First-principles data

According to r²SCAN, Tl2FeSe2 [C2/m] has a magnetic moment per atom of 0.0 μB per atom.

Experimentally, Ca3SiO (Pnma) has a band gap of 0.87 eV (powder, diffuse reflectance). At the r²SCAN level, orthorhombic antiperovskite Ca3SiO [Pnma] shows a theoretical minimum direct energy gap of 0.33 eV.

At the r²SCAN level, La2AuN2F [P2/m] shows a calculated density of 7.33 g/cm^3, a cohesive energy of the solid of 5.04 eV/atom and a DOS at E_F of 0.05 per eV per atom.

According to r²SCAN, BaMo3S3 [P6_3/m] has a magnetic moment per atom of 0.0 μB per atom.

At the r²SCAN level, PaRu2Os2B4 [P4_2] shows a formation energy of -0.5 eV/atom.

At the r²SCAN level, LuPt2Si [Pnma] shows a bulk modulus K of 170 GPa.

At the r²SCAN level, BaLu2O4 [Pnma] shows a calculated density of 8.82 g/cm^3, an E_hull (compound itself excluded from the hull) of -1 meV/atom and a cohesive energy of the solid of 6.73 eV/atom.

According to r²SCAN, NaSr2RhO6 [P2_1] has a formation energy of -1.8 eV/atom.

At the PBEsol+DMFT at 600 K level, CoF2 [P42/mnm] (double counting: following, kelvin: 600) shows a DMFT magnetic-ion character of the band-edge states (lesser of the two edge values, 0 if there is no gap or a broad band defines it) of 93 % and a DMFT average long-lived local moment per Co atom of 2.9 μ_B.

According to r²SCAN, KPdF3 [Pm-3m] has a formation energy of -2.0 eV/atom.

According to r2SCAN+rVV10, NiPtZn2 [Pnma] has a cell volume per atom of 13 Å^3/atom.

At the GGA-PBE level, Sc2Ti3B4N3 [P-3m1] shows a bulk modulus K of 238 GPa.